Simulation summary

Task: estimate the r²SCAN result for HfO$_{2}$ [No. 61].
Answer: ρ 9.045 g/cm³, avg. NN distance r$_{NN}$ 2.038 Å, lattice parameter a 5.504 Å, unit-cell parameter b 9.808 Å, cell parameter along the c axis 5.727 Å and average of the 6 shortest interatomic distances from the Hf site 2.078 Å
Experiment gives HfO2 (Pbca) a = 5.06, b = 10.017, c = 5.228 Å (diffraction, on the paper's own axes). Experiment gives HfO2 (phase not stated) a density of 10.108 g/cm³ (X-ray diffraction).

Q: What does HSE06+D3(BJ) give for C$_{14}$N$_{2}$H$_{6}$TeSe [No. 1] (remark: doubtful: the cell isn't fully relaxed)?
A: The electron effective mass is 0.45 m_e.

Q: What does GGA-PBEsol give for MnFe$_{2}$PtCo$_{2}$ [No. 99] (remark: doubtful)?
A: The calculated band-gap energy is 0.0 eV.

Task: estimate the MS0 result for ZrCoNiZn [No. 22] (-3% (110) biaxial strain).
Answer: electronic density of states near the Fermi level (within about 0.2 eV) 0.594 states/eV per atom and Fermi velocity averaged over the Fermi surface 3.564 10⁵ m/s

Q: What does DFT-LDA give for KNbO3 [P4mm] (+1.8% shear strain between [110] and [001]) (remark: doubtful: the cells may differ in a second way, such as a distortion that only some of them made, so their differences needn't come from the stated change)?
A: The electron effective mass is 0.40 m_e.

Task: estimate the GGA-PBEsol result for LiNbS$_{3}$ [No. 148].
Answer: harmonic mean of the directional hole effective masses 0.772 m_e, Hill-averaged shear modulus G$_{H}$ 24.46 GPa, aggregate Young's modulus Y (VRH) 61.29 GPa, C11 87.34 GPa and C12 27.55 GPa

Task: estimate the WC result for Eu$_{3}$Mg$_{4}$Y [No. 123].
Answer: net magnetization 2.7 μ_B/atom

Task: estimate the PET-OMAD-S (machine-learned potential) result for TiCu$_{2}$Ga$_{5}$ [No. 139] (-1% (001) biaxial strain).
Answer: total energy per atom referenced to zero strain 0.985 meV per atom and average in-plane stress (σ$_{xx}$ + σ$_{yy}$)/2 (tensile > 0) -0.868 GPa